DFT results

Nb2TaMo [Cmm2] by rev-vdW-DF2 => electronic DOS in a window of about ±0.2 eV centered on the Fermi energy 1.033 states/eV per atom, Fermi-surface average of vF 4.911 10⁵ m/s
Heusler NbRu2Al, uniaxially strained by +0.5% along [111] by HSE => V/N 14 A^3/atom [experiment: unstrained NbRu2Al (Fm-3m): volume 14.43 Å³/atom (diffraction)]
Cs3Rb3H3BrCl2 [No. 8] by vdW-DF3-opt1 => E_f -1.2 eV per atom
NbVCu2Ge4 [No. 99] by GGA-PBEsol (remark: without LO-TO splitting) => highest Γ-point phonon frequency 280 1/cm
SrLa [No. 129] by DFT-LDA => V/N 40 A^3/atom
Ta2NbWAg2 [No. 65] by GGA-PBEsol => compression modulus 185 GPa
GaAlSe2 [No. 62] by PET-OMat-S (machine-learned potential) => compression modulus 21 GPa
BaFe2PAs [No. 42] by HISS+SOC => V/N 18 A^3/atom
NbSiSb [No. 129] by GGA-PBEsol => V/N 18 A^3/atom
Ba3FeBi2O9 [No. 164], at a pressure of 6 GPa by OFR2 => electronic DOS in a window of about ±0.4 eV centered on the Fermi energy 0.123 states/eV per atom, spin polarization near the Fermi level 21.30 %, maximum site-projected spin moment 3.567 μB
AgAlSe2O8 [No. 12] by MACE-MPA-0 (machine-learned potential) => lowest q = 0 optical phonon frequency ν_opt (minus sign if imaginary) 30.21 1/cm
Ba2CdB2O6 [No. 12] by r²SCAN => V/N 14 A^3/atom